Computed values

[DFT-r2SCAN] AlBiO₃ in C2/m: calculated minimum direct band gap = 3.399 eV
[DFT-PBEsol] K2Ag2ThS4 in C2/m, +0.8% uniaxial strain along [100]: calculated minimum direct band gap = 1.438 eV
[DFT (LDA)] vacancy-ordered double perovskite Cs2PbCl6 in Fm-3m, on the lattice of Cs2GeCl6: calculated minimum direct band gap = 0.903 eV
[DFT (LDA)] HfSn₃S₆Se₂ in R3̄m: calculated minimum direct band gap = 0.500 eV
[DFT-r2SCAN] α-Ge₃N₄, +2.4% uniaxial deformation along [112̄0], cell otherwise fixed: calculated minimum direct band gap = 2.473 eV
[M06-SX] BaZnO₂ in Cmcm: calculated minimum direct band gap = 4.149 eV
[DFT-HSE06] ordered RbCl₀.₂₅Br₀.₇₅ in Pm3̄m, -2.4% strain applied along the [110] axis: calculated minimum direct band gap = 5.508 eV, strain energy per atom = 1.069 meV/atom, longitudinal stress in uniaxial tension (+) or compression (−) = -0.344 GPa
[r2SCAN0] ordered HgS₀.₂₅Se₀.₅Te₀.₂₅ in Pmm2: calculated minimum direct band gap = 0.641 eV
[DFT (LDA)] ordered Sn₀.₂₅Si₀.₇₅O₂ in Pmmm: calculated minimum direct band gap = 3.433 eV
[DSH+SOC] Pb2Cd2S3Se in R-3m, +1.2% shear strain between [1-100] and [0001]: calculated minimum direct band gap = 1.069 eV
[revPBE0] RaAs₂O₆ in P3̄1m: calculated minimum direct band gap = 6.294 eV
[DSH] K₂AcSbSe₄ in P2/m, same cell size and shape as K₂AcSbTe₄: calculated minimum direct band gap = 2.188 eV
[HSE06+D3] BeSe in P4/nmm, +1% uniaxial deformation along [100], cell otherwise fixed: calculated minimum direct band gap = 3.562 eV, strain energy per atom = 0.667 meV/atom, longitudinal stress in uniaxial tension (+) or compression (−) = 1.293 GPa [measured: unstrained BeSe (zincblende, F-43m): smallest direct gap = 5.5 eV (direct gap at zone centre)]
[SCAN+rVV10] InNbO4 in Cmmm: calculated minimum direct band gap = 2.493 eV
[GW (G0W0@r2SCAN)] ordered CdIn₁.₅Al₀.₅O₄ in R3̄m: calculated minimum direct band gap = 2.671 eV
[DFT-HSE06] CuInTe2 in I-42d, -3% uniaxial strain along [100]: calculated minimum direct band gap = 0.955 eV, strain energy per atom = 3.068 meV/atom, longitudinal stress in uniaxial tension (+) or compression (−) = -1.042 GPa [measured: unstrained CuInTe2 (I-42d): band gap = 1.06 eV]
[DFT-HSE06] Ca₃AsBr₃ in Pm3̄m: calculated minimum direct band gap = 2.548 eV
[HSE06+D3(BJ)] ordered ScInSe₂.₅S₀.₅ in Cm: calculated minimum direct band gap = 1.679 eV, orientationally averaged effective hole mass (harmonic average) = 0.415 mₑ
[r2SCAN+D3(BJ)] TeSe₂ in C2/m: calculated minimum direct band gap = 1.183 eV
[MS1] Mg6TiO8 in Fm-3m, -0.75% uniaxial strain along [001]: calculated minimum direct band gap = 4.270 eV
[HISS+SOC] ordered PdSeI₀.₅Br₁.₅ in Pm, same cell size and shape as Pd₂Te₂IBr₃: calculated minimum direct band gap = 0.879 eV
[vdW-DF-cx] MoN₂ in P6̄m2, at 4 gigapascals: calculated minimum direct band gap = 1.400 eV
[DFT-HSE06] ordered RbGaSe₀.₅Te₁.₅ in C2: calculated minimum direct band gap = 2.248 eV
[DFT-HSE06] ScAlO₃ in P2₁/m, +3% equibiaxial strain in (100), other strain components zero: calculated minimum direct band gap = 6.540 eV
[DFT-HSE06] Na₄CuNCl₂ in Immm: calculated minimum direct band gap = 2.553 eV
[MN12-SX] ordered CuGa₀.₅Al₀.₅SSe in C2: calculated minimum direct band gap = 2.247 eV
[DFT-HSE06] ordered Mg₀.₅Cd₀.₅O in R3̄m: calculated minimum direct band gap = 3.411 eV
[DD-RSH-CAM] Sn₃S₂Se₄ in P3m1: calculated minimum direct band gap = 1.871 eV
[r2SCAN0] HgTl₂PbCl₄ in C2/m, (100) in-plane biaxial strain of -2%: calculated minimum direct band gap = 4.043 eV
[DFT-HSE06] MgCdSSe in Pmm2, at 1.5 GPa: calculated minimum direct band gap = 2.721 eV
[DFT-HSE06] ZnSiN2 in I-42d, -1% biaxial strain in the (110) plane: calculated minimum direct band gap = 4.726 eV, strain energy per atom = 2.914 meV/atom, mean biaxial stress (tension positive) = -4.595 GPa
[DFT-HSE06] Rb₂LiIrBr₆ in P3̄m1, same cell size and shape as Cs₂LiIrBr₆: calculated minimum direct band gap = 3.120 eV